SnGe2SiO8 (P-4) by r2SCAN => ΔH_f -1.96 eV/atom
Ga₂InSbAs₂ (Cm, No. 8) by r2SCAN => polycrystalline shear modulus in the Voigt-Reuss-Hill approximation 35.98 GPa, E_Hill 89.98 GPa, Poisson's ratio (Voigt–Reuss–Hill average) 0.251, Vickers hardness (empirical model) 5.433 GPa, v_L (polycrystal) 4.442 km s⁻¹
MgV2Rh3 (P4/mmm) by PET-OMat-S (machine-learned potential) => incompressibility 152 GPa
ordered K₀.₅Na₀.₅MgBi (P4mm, No. 99) by LDA => calculated minimum direct band gap 0.221 eV
Ti₄CN₃ (P3̄m1, No. 164) by LDA => calculated band gap 0.00 eV
platinum monogermanide (P3m1, No. 156), constrained to the SnGe lattice by LAK => density of states N(E) averaged over approximately E_F ± 0.2 eV 0.730 states/eV per atom
silver tetrathiophosphate (Pmn2₁, No. 31) by r2SCAN+D3(BJ)-ATM => calculated band gap 1.63 eV; vs observed: band gap = 2.43 eV (powder, diffuse reflectance)
SnHf₂SSe₅ (P3m1, No. 156), uniaxially strained by +1.6% along [112̄0] by r2SCAN+D3(BJ) => mean strain normal to the load axis -0.337 %
strontium molybdate (I4₁/amd, No. 141) by HSEsol => calculated band gap 5.38 eV
Al₂Be₂Si₂P₅N (P1, No. 1) by r2SCAN => static refractive index n(0) averaged over directions 2.922
Zr-Sc-Au compound Zr₃ScAu₄ (I4mm, No. 107) by MACE-MPA-0 (machine-learned potential) => average volume per atom 19.9 Å³/atom
ordered HgGa₀.₅Al₀.₅ (C2/m, No. 12), constrained to the Zn₂GaAl lattice by PBEsol => lowest zone-centre optic mode frequency (negative when imaginary) 59.01 cm-1
Ru-Rh-Ga compound RuRh₄Ga₅ (P4/mmm, No. 123) by HSE06 => elastic stiffness constant C33 362.1 GPa, elastic stiffness constant C44 91.13 GPa, Poisson's ratio (Voigt–Reuss–Hill average) 0.306, v_L (polycrystal) 5.687 km s⁻¹, aggregate shear-wave velocity V_S 3.007 km s⁻¹, elastic-constant Debye temperature T_D 420.8 K
Cu-Co-Pt-Ni compound Cu₂Co₂PtNi (P4/mmm, No. 123), biaxial ε_∥ = -1%, (001) plane by LDA => magnetization M 0.65 Bohr magnetons per atom
Fe-Ir-Rh compound FeIr₂Rh₂ (Cm, No. 8) by HSE06 (remark: not the ground state) => average volume per atom 13.7 Å³/atom
SnHgCu₂Se₃Te (Cm, No. 8) by r2SCAN => average distance d_avg from Se to the 4 nearest atoms 2.540 Å
ordered Mg₀.₄Cd₀.₆S₀.₈Se₀.₂ (Imm2, No. 44) by PBEsol => ΔH_f -0.92 eV/atom
CdI2-type hafnium disulphide, uniaxially strained by -0.75% along [112̄0] by rev-vdW-DF2 => energy difference ΔE with respect to the unstrained lattice 0.569 meV atom⁻¹, σ (uniaxial, tension positive) -1.037 GPa
ordered ZnS₀.₂Te₀.₈ (R3m, No. 160) by LDA => electron effective mass m* 0.12 m_e
RbB₃S₅ (P1, No. 1) by MACE-MPA-0 (machine-learned potential) (remark: without LO-TO splitting) => top zone-centre optical mode 856 cm-1
Bi₂S₂Se (Immm, No. 71) by TASK => direction-averaged hole mass m_h (harmonic mean) 0.274 m_e
ordered Cd₀.₅Hg₀.₂₅Mg₀.₂₅S (Pmm2, No. 25) by PET-OMat-S (machine-learned potential) => incompressibility 53 GPa
Cd2Hg3S2Te3 (R3m) by PET-OMAD-S+D3(BJ) (machine-learned potential) => ΔH_f -0.22 eV/atom
MgAg2ZrSe4 (I-42m) by PBEsol => ΔH_f -0.70 eV/atom
Y4GaSi3 (Cm) by HSE06 => ΔH_f -0.91 eV/atom
In₅N₄As (I4̄m2, No. 119) by PBEsol+SOC => density of states N(E) averaged over approximately E_F ± 0.2 eV 0.146 states/eV per atom
Ti-Nb-W-Al compound TiNbWAl (P4mm, No. 99), at 5 GPa by HSE06 => density of states N(E) averaged over approximately E_F ± 0.2 eV 0.371 states/eV per atom, mean Fermi speed 3.116 10⁵ m/s
BaPdAgZn (R3m) by MACE-MPA-0 (machine-learned potential) => incompressibility 40 GPa
gallium vanadate (Cmcm, No. 63) by DD-r2SCANH => calculated minimum direct band gap 5.820 eV
lanthanum cobalt gallium boride LaCo₂Ga₂B (P4/mmm, No. 123) by PBEsol => lowest zone-centre optic mode frequency (negative when imaginary) 113.7 cm-1
ScAgCuIn (F-43m) by LDA => density of states N(E) averaged over approximately E_F ± 0.2 eV 0.370 states/eV per atom, mean Fermi speed 6.209 10⁵ m/s
gold vanadium telluride Au₃VTe₄ (P4̄3m, No. 215), constrained to the Ag₃VTe₄ lattice by RS-DDH => calculated band gap 1.05 eV